## rock-salt VC (space group Fm-3m)
DFT-r2SCAN results
calculated band gap: 0.00 eV
experiment: band gap = 0 eV (NaCl type, a metal, no gap)

## RbLiN$_2$O$_6$ (space group Pc), start: r²SCAN
GW (G0W0@r2SCAN) results
calculated band gap: 7.93 eV

## ScZnPS (space group P3m1)
DFT-HSE06 results
calculated band gap: 1.33 eV

## alpha-silver gallium oxide
r2SCAN+rVV10 results
calculated band gap: 1.10 eV
experiment: band gap = 2.5 eV (3-layer polytype, powder, diffuse reflectance)

## ScGa$_3$N$_4$ (scandium gallium nitride) (space group Pmn2$_1$)
DFT-r2SCAN results
calculated band gap: 0.73 eV

## Cu3NiO6 (space group C2/m)
DFT-HSE06 results
calculated band gap: 1.39 eV

## boron oxide-II
an optimally tuned hybrid results
calculated band gap: 12.85 eV
experiment: B2O3 (phase not stated): band gap = 9.0 eV

## V$_3$BeLi$_6$O$_3$H$_6$F$_{23}$ (space group R3)
DFT-HSE06 results
calculated band gap: 5.62 eV